Calculated properties

Ga2NP [P3m1], P3m1 configuration, 38% heteroatomic pairs / PET-OMat-S (machine-learned potential) / volume per atom 16.1 Å³/atom
CaCu5-type Ni5La [P6/mmm], ε_biax = +0.5% in the (0001) plane / CHGNet 0.3.0 (machine-learned potential) / volume per atom 14.3 Å³/atom [expt.: unstrained Ni5La (P6/mmm): volume 14.42 Å³/atom (diffraction)]
Pb3SrBa2O9 [Pm] / r2SCAN (remark: doubtful) / volume per atom 15.6 Å³/atom
AlBN2 [Amm2], at 1 GPa / LDA / volume per atom 9.8 Å³/atom
InSe [R3m] / LDA / volume per atom 27.9 Å³/atom
MoRuSi [F-43m] / PBE / volume per atom 16.3 Å³/atom
TiNbS4 [Pmn21] / MACE-MPA-0 (machine-learned potential) (remark: doubtful: it relaxed to a cell whose proportions differ from the given one's by over 8%) / volume per atom 20.1 Å³/atom
CoMgO2 [Pmmm], ε_biax = +1% in the (100) plane / rigid-ion Morse (force field) / volume per atom 9.7 Å³/atom
AlY3N4 [P-43m] / PBEsol / volume per atom 15.7 Å³/atom
Cr3Ta3Li5 [Cmcm] / PBE / volume per atom 16.0 Å³/atom
ZrN [P63/mmc], -0.5% biaxial strain in the (11-20) plane / LDA / volume per atom 11.6 Å³/atom [expt.: unstrained ZrN (Fm-3m): volume 11.99 Å³/atom (diffraction)]
InBC [P-6m2] / MACE-MPA-0 (machine-learned potential) (remark: doubtful: it relaxed to a cell whose proportions differ from the given one's by over 8%) / volume per atom 14.5 Å³/atom
CsCl-type InPd, ε_biax = +3% in the (001) plane / WC / volume per atom 17.5 Å³/atom
Sr2MgReO6 [Fm-3m] / PBE / volume per atom 12.6 Å³/atom [expt.: Sr2MgReO6 (I4/mmm): volume 12.30 Å³/atom (diffraction)]
Cd3SSe2 [Imm2] / Stillinger-Weber (force field) / volume per atom 26.7 Å³/atom
HfZr3Si4S4 [I4mm] / r2SCAN / volume per atom 17.0 Å³/atom
LiNaS2 [P3m1], ε_biax = +0.5% in the (0001) plane / PBE / volume per atom 20.1 Å³/atom
PrCeH4 [R-3m] / PBEsol / volume per atom 13.1 Å³/atom
AlBiO3 [R3m] / PBE / volume per atom 11.4 Å³/atom
SnRuSr2O6 [I4/m], -0.75% axial strain in the [110] direction / PBE (remark: not the ground state) / volume per atom 13.1 Å³/atom
GaInHgTe4 [Aem2] / PET-MAD-S 1.6+D3(BJ) (machine-learned potential) / volume per atom 33.2 Å³/atom
Pd2As [Cmc21], ε_biax = +0.75% in the (001) plane / PBE / volume per atom 16.0 Å³/atom [expt.: unstrained Pd2As (Cmc21): volume 14.98 Å³/atom (diffraction)]
PbZnSSe [P3m1] / rev-vdW-DF2 / volume per atom 28.4 Å³/atom
Co2IrTi [P4/mmm] / MACE-MPA-0 (machine-learned potential) / volume per atom 12.7 Å³/atom